Computed values

Calculations on In4ZnCdO8 (space group R3m) (+1.6% biaxial strain in the (0001) plane) with AM05 yield a V/N of 13.8 Å³/atom.
Calculations on Cu2AuPtPd (space group Cm) with rev-vdW-DF2 yield a V/N of 14.5 Å³/atom.
Calculations on SnSi3 (space group R-3m) with MACE-MPA-0 (machine-learned potential) yield a V/N of 24.0 Å³/atom.
With PBEsol, we obtain for PdTeO4 (space group C2/c) a V/N of 16.2 Å³/atom.
Calculations on ThNF (space group R-3m) with SevenNet-0 (machine-learned potential) yield a V/N of 15.8 Å³/atom.
Calculations on Mg3ZnO4 (space group Pmm2) with PET-OMat-S (machine-learned potential) yield a V/N of 11.5 Å³/atom.
Calculations on Y2Al2Se (space group R-3m) with r2SCAN yield a V/N of 23.3 Å³/atom.
With PET-OMat-S (machine-learned potential), we obtain for LiGaI4 (space group I-4) a V/N of 44.8 Å³/atom.
Calculations on MgNaBN2 (space group I-4m2) with SevenNet-0 (machine-learned potential) yield a V/N of 15.2 Å³/atom.
Calculations on Na8Se3S (space group Pm-3m) with PBEsol yield a V/N of 25.0 Å³/atom.
With LDA, we obtain for In2S2Se (space group Imm2) a V/N of 25.2 Å³/atom.
Calculations on SbNO (space group Cc) with rVV10 yield a V/N of 19.9 Å³/atom.
In experiments on unstrained SnO2 (P42/mnm), the volume is 11.92 Å³/atom (diffraction). With rigid-ion Morse (force field), we obtain for columbite-type SnO2 (+2.4% biaxial strain in the (001) plane) a V/N of 12.2 Å³/atom.
Calculations on Ba3SeTe2 (space group P-3m1) with PET-MAD-S 1.6 (machine-learned potential) yield a V/N of 41.1 Å³/atom.
Calculations on HgMg2O3 (space group C2/m) with r2SCAN yield a V/N of 11.8 Å³/atom.
With r2SCAN, we obtain for PbRh4La4Si3 (space group I4mm) a V/N of 22.6 Å³/atom.
Calculations on Sn2Ge7Si (space group P1) with HSE06 yield a V/N of 24.8 Å³/atom.
With MACE-MPA-0 (machine-learned potential), we obtain for SnOsNbLi (space group F-43m) a V/N of 15.8 Å³/atom.
Calculations on Ga6InAs5Sb2 (space group Imm2) (-2% biaxial strain in the (001) plane) with r2SCAN yield a V/N of 24.6 Å³/atom.
With r2SCAN+D3(BJ), we obtain for Pt2TiS2Se4 (space group P3m1) a V/N of 21.0 Å³/atom.
In experiments on Cu3Au (Pm-3m), the volume is 13.08 Å³/atom (diffraction). With EAM (force field), we obtain for Cu3Au (space group P6_3/mmc) a V/N of 13.2 Å³/atom.
Calculations on Co2NiAl3 (space group C2/m) (-4.5% biaxial strain in the (001) plane) with LDA yield a V/N of 10.9 Å³/atom.
With HSE06, we obtain for Lu3Zr (space group Pm-3m) a V/N of 28.1 Å³/atom.
Calculations on Sn5S2Se2Te (space group R3m) with PBEsol yield a V/N of 26.1 Å³/atom.